Calculated properties

DFT (PBE) gives HfGeO4 (P-4m2, No. 115) a volume of 10.8 A^3/atom. When HfGeO4 (I41/a) is measured, the volume is 10.34 Å³/atom (diffraction). DFT (PBEsol) predicts that Sn2Cu3Au3 (Pmm2, No. 25) has a volume of 16.6 A^3/atom. PET-OMAD-S (machine-learned potential) gives Sn3SiS8 (R-3m, No. 166) a volume of 21.6 A^3/atom. DFT (PBEsol) predicts that Ir5Pt3Si4 (P3m1, No. 156) has a volume of 14.4 A^3/atom. SevenNet-l3i5 (machine-learned potential) predicts that NbTaLi2O6 (R-3, No. 148) ((0001) biaxial strain, ε = -0.8%) has a volume of 10.9 A^3/atom. DFT (PBEsol) predicts that VCuKN2 (P-4m2, No. 115) (+2% uniaxial strain parallel to [110]) has a volume of 15.2 A^3/atom. DFT (PBE) gives Al2PAs (P-4m2, No. 115) a volume of 22.2 A^3/atom. BLYP predicts that sphalerite (ZnS) ((001) biaxial strain, ε = -1.5%) has a volume of 21.0 A^3/atom. Experimentally, unstrained ZnS (F-43m) has a volume of 19.84 Å³/atom (diffraction). DFT (PBE) gives CrN (P-6m2, No. 187) a volume of 8.1 A^3/atom. Experiment gives CrN (Fm-3m) a volume of 8.92 Å³/atom (diffraction). SevenNet-l3i5 (machine-learned potential) predicts that MgO (R-3m, No. 166) has a volume of 9.7 A^3/atom. When MgO (Fm-3m) is measured, the volume is 9.35 Å³/atom (300 K, diffraction). SevenNet-l3i5 (machine-learned potential) gives Ru3Co4Ni (Amm2) a volume of 11.9 A^3/atom. DFT (PBE) gives Co2WHfSi2 (Pmc21, No. 26) a volume of 13.4 A^3/atom. SevenNet-l3i5 (machine-learned potential) gives Sn2Si2CGe3 (Amm2, No. 38) (+1% uniaxial strain parallel to [010]) (remark: doubtful: it relaxed to a cell whose proportions differ from the given one's by over 8%) a volume of 22.1 A^3/atom. SevenNet-0 (machine-learned potential) predicts that NaAg2Br2I (P3m1) (+1% biaxial strain in the (11-20) plane) has a volume of 28.6 A^3/atom. MACE-MPA-0 (machine-learned potential) predicts that GaIn2ScO6 (R3, No. 146) ((0001) biaxial strain, ε = +1%) has a volume of 12.2 A^3/atom. MACE-MPA-0 (machine-learned potential) gives AuSmSi (P4/nmm, No. 129) a volume of 21.9 A^3/atom.